| Formula | Symmetry | System | Functional | Remark | Result | experimental value |
|---|---|---|---|---|---|---|
| GaAl2P2Sb | No. 156 | - | HSE03 | - | calculated lowest direct bandgap 0.603 eV | - |
| BiSeS | No. 12 | - | PET-OMat-S+D3(BJ) (machine-learned potential) | - | cell volume per atom 24.7 Å^3/atom | - |
| YZn5 | No. 191 | - | r2SCAN | doubtful: it includes the strain energy of another functional's geometry | formation energy from the elements -0.34 eV per atom | - |
| VMnZn6 | No. 123 | - | LDA | - | net magnetic moment μ 0.19 μB/atom | - |
| LuVCd | No. 42 | - | PBEsol | - | net magnetic moment μ 0.00 μB/atom | - |
| CuAu-ordered Ga2PAs | P-4m2 | - | PET-OMat-S+D3(BJ) (machine-learned potential) | - | cell volume per atom 21.5 Å^3/atom | - |
| Cu3Co2Ni3 | P-4m2 | - | EAM (force field) | - | stiffness matrix element C44 107.5 GPa; VRH Poisson's ratio 0.303; vL (polycrystal) 5.343 km/s; transverse acoustic velocity vT in polycrystalline form 2.842 km/s; ΘD (elastic) 421.7 K | - |
| BaSnF4 | No. 129 | uniaxially strained by +2% along [110] | PBE+D3(BJ) | - | calculated electronic band gap 3.45 eV | - |
| ordered Sn0.5Ge3.5Pb3 | No. 5 | - | PET-OMat-S (machine-learned potential) | - | lowest zone-center optical phonon frequency (negative if imaginary) 36.18 cm-1 | - |
| VTe2 | - | sheet, on the lattice of TaTe2 | LDA | - | net magnetic moment μ 0.27 μB/atom | - |
| RhCd2 | No. 123 | (001)-plane biaxial strain: +1.6%, cell clamped out of plane | r2SCAN | - | density of electronic states g(E) within roughly 0.2 eV on either side of the Fermi level 0.354 states/eV per atom; mean magnitude of the group velocity on the Fermi surface 7.546 10⁵ m/s | - |
| Ru4IrCu3Al6 | Amm2 | +1.5% biaxial strain in the (001) plane | r2SCAN | - | cell volume per atom 13.4 Å^3/atom | - |
| InGaO3 | No. 148 | - | GLLB-SC | - | effective mass of electrons 0.25 m0 | - |
| BiSb5Se3Te6 | - | sheet | PBEsol | - | valence band maximum below the vacuum level 5.01 eV | - |
| ZrOS | No. 216 | - | MACE-MPA-0 (machine-learned potential) | without LO-TO splitting | highest phonon wavenumber at q = 0 (without LO–TO splitting) 368 cm-1 | - |
| Hf3NbO8 | No. 25 | - | PBEsol | - | calculated density 9.804 g/cm³; mean NN distance 2.048 angstrom; cell length a 3.551 angstrom; b 7.088 angstrom; unit cell dimension c 5.089 angstrom; average Nb-site bond length (4 nearest neighbors) 2.034 angstrom | - |
| zinc-blende AlN | - | -2% biaxial strain parallel to (111) | GW (G₀W₀@PBE) | - | calculated electronic band gap 4.67 eV | unstrained AlN (zincblende, F-43m): band gap 5.34 eV |
| SnHgSeTe | No. 6 | - | r2SCAN | doubtful: it includes the strain energy of another functional's geometry | formation energy from the elements -0.19 eV per atom | - |
| Zr3VC4 | No. 221 | +1% biaxial strain parallel to (110) | PBEsol | - | density of electronic states g(E) within roughly 0.2 eV on either side of the Fermi level 0.346 states/eV per atom; ΔE vs. the undeformed cell 3.706 meV/atom; mean in-plane stress σ∥ (positive = tensile) 5.130 GPa | - |
| InAlO3 | No. 161 | - | PBE | - | stiffness matrix element C33 242.2 GPa; stiffness matrix element C44 83.52 GPa; VRH Poisson's ratio 0.264; vL (polycrystal) 7.005 km/s; transverse acoustic velocity vT in polycrystalline form 3.966 km/s; ΘD (elastic) 598.9 K | - |
| ZnTe | P63mc | -1% uniaxial strain along [0001] | LDA | - | cell volume per atom 27.8 Å^3/atom | unstrained ZnTe (F-43m): volume 28.22 Å³/atom (diffraction) |
| ordered In0.5Ga0.5S0.25Se0.75 | No. 156 | -0.5% biaxial strain parallel to (0001) | HSE06@PBE | - | calculated electronic band gap 1.22 eV | - |
| CoNiAl2 | No. 63 | +2% biaxial strain parallel to (001) | PBE | - | cell volume per atom 12.2 Å^3/atom | - |
| Sc2O3 | No. 167 | 4 GPa | PBEsol | without LO-TO splitting | highest phonon wavenumber at q = 0 (without LO–TO splitting) 655 cm-1 | Sc2O3 (Ia-3) at ambient pressure: highest zone-centre phonon 669 cm⁻¹ (powder, Raman) |